orthorhombic TiSiO4 in Cmmm, (001)-plane biaxial strain: -1% by rigid-ion Morse (force field) -> elastic strain energy 2.702 meV per atom, ⟨σ_∥⟩ (tension positive) -4.723 GPa
Al4NPAs2 in P-42m by WC -> calculated band gap E_g 0.0 eV
tetragonal ordered Hf0.5Zr0.5N in P4/mmm, under uniaxial strain of -1% in the [110] direction by SevenNet-l3i5 (machine-learned potential) -> V/N 12 Å³ per atom
monoclinic SiC in Cm, under uniaxial strain of +0.8% in the [010] direction by MACE-MPA-0 (machine-learned potential) -> V/N 11 Å³ per atom [lab value: unstrained SiC (24-layer polytype, R3m): volume 10.37 Å³/atom (diffraction)]
Ru3CoNi8 in Pmmm by PET-OMat-S (machine-learned potential) -> lowest zone-centre optic mode frequency (negative when imaginary) 100.2 cm-1
WMoSe4 in C2/m by CHGNet 0.3.0+D3(BJ) (machine-learned potential) -> V/N 20 Å³ per atom
hexagonal TlSe in P63/mmc, (0001)-plane biaxial strain: +0.5% by PBE -> density of electronic states g(E) within roughly 0.2 eV on either side of the Fermi level 0.549 states/eV per atom, average band velocity magnitude at E_F 5.359 10⁵ m/s, elastic strain energy 0.408 meV per atom, ⟨σ_∥⟩ (tension positive) 0.245 GPa
rhombohedral Mg2Ge2N3Cl3 in R3 by PET-OMAD-S (machine-learned potential) (remark: without LO-TO splitting) -> ω_max(Γ) 741 cm-1
orthorhombic HfSnS4 in Pmmn by PBEsol -> E_form -0.9 eV/atom
γ-TiAl in P4/mmm, +2% uniaxial strain along [100], other dimensions held by MACE-MPA-0 (machine-learned potential) (remark: without LO-TO splitting) -> ω_max(Γ) 264 cm-1
Fe2PdPt3Ni2 in Pmmm by TPSS -> density of electronic states g(E) within roughly 0.2 eV on either side of the Fermi level 0.807 states/eV per atom, spin polarisation of the electronic states near the Fermi level -54.35 %, maximum spin magnetic moment on a single atom 3.171 Bohr magnetons
trigonal Ba3MgNb2O9 in P-3m1, external pressure of 10 GPa by PBEsol (remark: doubtful) -> directional harmonic mean hole mass ⟨1/m_h*⟩⁻¹ 1.176 m0
orthorhombic Nb2O5 in Pmm2 by PBEsol -> E_form -2.7 eV/atom [lab value: Nb2O5 (phase not stated): formation enthalpy -1940 kJ/mol (298 K)]
tetragonal ordered PbS0.5Se0.5 in P4/nmm, (001)-plane biaxial strain: +1.5% by r2SCAN -> average electron effective mass 0.17 m0
orthorhombic MnIrCoNi5 in Pmmm by SevenNet-0 (machine-learned potential) -> V/N 12 Å³ per atom
tetragonal CaIn2Si2 in P4mm, (001)-plane biaxial strain: +1% by MACE-MPA-0 (machine-learned potential) -> elastic strain energy 0.618 meV per atom, ⟨σ_∥⟩ (tension positive) 0.311 GPa
orthorhombic ZrNbCrN3 in Imm2 by PBEsol -> magnetization M 0.3 μ_B/atom
CaC2-type SrC2, under uniaxial strain of -3% in the [110] direction by PBEsol+D4 -> elastic strain energy 5.957 meV per atom, axial stress under uniaxial loading (tensile positive) -3.706 GPa
θ-TaN in P-6m2 by PBEsol -> density of electronic states g(E) within roughly 0.2 eV on either side of the Fermi level 0.034 states/eV per atom, total energy per atom referenced to the wurtzite (B4) structure -441.4 meV per atom
rhombohedral ordered Sn0.25Si0.75 in R3m, (0001)-plane biaxial strain: +1.5% by PBEsol -> elastic strain energy 4.845 meV per atom, ⟨σ_∥⟩ (tension positive) 2.194 GPa
monoclinic NaBiO3 in C2/m by SevenNet-0 (machine-learned potential) -> E_form -1.2 eV/atom
tetragonal SnSi2Ge3 in I-4m2 by LDA -> V/N 23 Å³ per atom
ZrSe2 in P-3m1, +2% uniaxial strain along [1-100], other dimensions held by GFN1-xTB (tight binding) (remark: doubtful: it relaxed to a cell whose proportions differ from the given one's by over 8%) -> elastic strain energy 2.675 meV per atom, axial stress under uniaxial loading (tensile positive) 1.721 GPa
monoclinic ordered In0.25Ga0.5Al0.25As in Pm, under uniaxial strain of +1.6% in the [010] direction by PBEsol -> average electron effective mass 0.03 m0
tapiolite FeTa2O6 by PBE -> E_form -2.4 eV/atom
rhombohedral YCo6Ni6B6 in R-3m by PBE -> E_form -0.4 eV/atom
hexagonal SbNbTe4 in P-6m2 by LDA (remark: doubtful: it includes the strain energy of another functional's geometry) -> E_form -0.2 eV/atom
tetragonal Bi2OSCl2 in P-4m2 by PBE0@PBE -> calculated minimum direct energy gap 3.115 eV
InAl5Sb6 in Cm by GLLB-SC -> calculated band gap E_g 1.4 eV
wurtzite CuH, (10-10)-plane biaxial strain: +1% by CHGNet 0.3.0 (machine-learned potential) -> lowest zone-centre optic mode frequency (negative when imaginary) 57.39 cm-1
rhombohedral AgPO3 in R3m by rSCAN -> E_form -1.3 eV/atom
CaMgF4 in Cmmm, +1.2% uniaxial strain along [100] by LDA -> V/N 13 Å³ per atom